Computed values

Ca8RhAg2 [C2/m], (110) surface, 10.0 Å film
functional: DFT-PBEsol
average DOS within approximately ±0.2 eV of the Fermi level: 0.818 states/eV per atom

In5Ga2P6As [R3m], Zn substituting for Ga (next to 4 P), 1 in 6
functional: hybrid DFT (HSE06)
calculated largest spacing between adjacent energy levels near the Fermi level: 0.967 eV
calculated highest occupied to lowest unoccupied eigenvalue gap: 0.000 eV

Sc2Se3 (scandium(III) selenide) [Fddd], (010) face, 5.4 Å film
functional: HISS
calculated Eg: 2.71 eV
experiment: bulk Sc2Se3 (Fddd): band gap = 2.13 eV

Ga2InBaGe [C2], (100) face, 9.7 Å film
functional: DFT (r2SCAN)
remark: doubtful: it includes the strain energy of another functional's geometry
E_surf: 0.49 J m-2

FeMnB3 [Cmcm], (001) face, 7.4 Å film
functional: DFT-PBEsol
work function Φ: 5.46 eV

CoMo2B2 [Immm]
functional: DFT-PBEsol
average DOS within approximately ±0.2 eV of the Fermi level: 0.528 states/eV per atom

Sr3SeTe2 [Immm]
functional: HSEsol
calculated Eg: 2.43 eV

CrB4 (chromium tetraboride) [Immm]
functional: DFT (r2SCAN)
bulk modulus K: 287 GPa
experiment: CrB4 (Pnnm): bulk modulus = 230 GPa (powder, high-pressure X-ray diffraction)

Co3LuB2 [P6/mmm], neutral hydrogen interstitial, 36-atom cell
functional: DFT-PBEsol
average DOS within approximately ±0.4 eV of the Fermi level: 0.606 states/eV per atom

ZnZrSc2 [P4/mmm], neutral zinc vacancy defect, 32-atom cell
functional: hybrid DFT (HSE06)
average DOS within approximately ±0.4 eV of the Fermi level: 0.810 states/eV per atom

ordered Mg0.25Zn0.75S0.25Se0.75 [P3m1], (11-20) face, 7.9 Å film
functional: DFT (r2SCAN)
ionisation energy: 6.28 eV

Zr6B2CS3 [P-1]
functional: DFT-PBEsol
average DOS within approximately ±0.4 eV of the Fermi level: 0.335 states/eV per atom

Mg2BaPNO8 [P3]
functional: hybrid DFT (HSE06)
calculated Eg: 6.38 eV

PtNi [I41/amd], (001) face, 7.6 Å film
functional: hybrid DFT (HSE06)
magnetic moment: 0.76 Bohr magnetons per atom

Rb2Se5 [C2/m], neutral rubidium vacancy defect, 28-atom cell
functional: SCAN
calculated largest spacing between adjacent energy levels near the Fermi level: 1.212 eV
calculated highest occupied to lowest unoccupied eigenvalue gap: 0.000 eV

Zr2Cu [I4/mmm], (110) surface, 11.3 Å film
functional: DFT (r2SCAN)
mean distance to the closest neighbouring atom: 2.755 Å
extent of the slab's atomic coordinates along the surface normal: 8.955 Å
separation of the closest pair of atoms: 2.728 Å